{"formula": "Ir6Pt", "sg": "Immm", "xc": "DFT-PBEsol", "a-axis length [Å]": 2.718, "b [Å]": 3.837, "c lattice constant [Å]": 19.04}
{"formula": "MoTe2 (molybdenum ditelluride)", "sg": "P2_1/m", "case": "antimony substitutional on tellurium (site 2 of 4), 6.25% Sb doping", "xc": "PBE+D3(BJ)", "a-axis length [Å]": 6.331, "b [Å]": 3.465, "c lattice constant [Å]": 13.16, "mean dopant-site bond length (CN = 3) [Å]": 2.743, "volume change per atom [%]": -0.834}
{"formula": "Bi3Sb3Se4Te5", "sg": "P1", "case": "As substituting for Se (next to 3 Bi), 1 in 8", "xc": "r2SCAN+D3(BJ)", "a-axis length [Å]": 4.180, "b [Å]": 10.46, "c lattice constant [Å]": 11.21, "mean dopant-site bond length (CN = 3) [Å]": 2.804, "volume change per atom [%]": -1.515}
{"formula": "beta-diniobium nitride", "sg": "P-31m", "expt.": "a = 5.267, c = 4.987 Å", "xc": "DFT-PBEsol", "a-axis length [Å]": 5.266, "c lattice constant [Å]": 4.946}
{"formula": "Fe2CoNi", "sg": "P4/mmm", "xc": "DFT-PBEsol", "a-axis length [Å]": 2.875, "c lattice constant [Å]": 5.368, "density ρ [g cm⁻³]": 8.580, "mean distance to the closest neighbouring atom [Å]": 2.436, "smallest interatomic separation [Å]": 2.435}
{"formula": "GaAl2N3", "sg": "P3m1", "xc": "DFT-PBE", "a-axis length [Å]": 3.158, "c lattice constant [Å]": 15.30}
{"formula": "InGaSe2", "sg": "P-6m2", "xc": "PBE+D3(BJ)", "a-axis length [Å]": 3.894, "c lattice constant [Å]": 16.47}
{"formula": "La2H5", "sg": "I4_1/amd", "xc": "DFT-PBEsol", "a-axis length [Å]": 5.503, "c lattice constant [Å]": 11.23}
{"formula": "ordered AlSe0.75S0.25", "sg": "P3m1", "case": "zinc substitutional on aluminum (site 4 of 4), 1-in-16 replacement", "xc": "r2SCAN+D3(BJ)", "a-axis length [Å]": 3.716, "c lattice constant [Å]": 16.06, "mean dopant-site bond length (CN = 4) [Å]": 2.456, "volume change per atom [%]": -0.708}
{"formula": "AlB3P2Sb2", "sg": "Pm", "xc": "DFT-PBE", "a-axis length [Å]": 5.465, "b [Å]": 3.339, "c lattice constant [Å]": 7.866, "density ρ [g cm⁻³]": 4.445, "mean distance to the closest neighbouring atom [Å]": 2.051, "average Al nearest-neighbor distance [Å]": 2.200}
{"formula": "ZnIn2S4", "sg": "Fd-3m", "expt.": "a = 10.622 Å", "xc": "DFT (LDA)", "a-axis length [Å]": 10.49}
{"formula": "HfNbN2", "sg": "P3m1", "xc": "DFT-PBEsol", "a-axis length [Å]": 3.021, "c lattice constant [Å]": 5.492}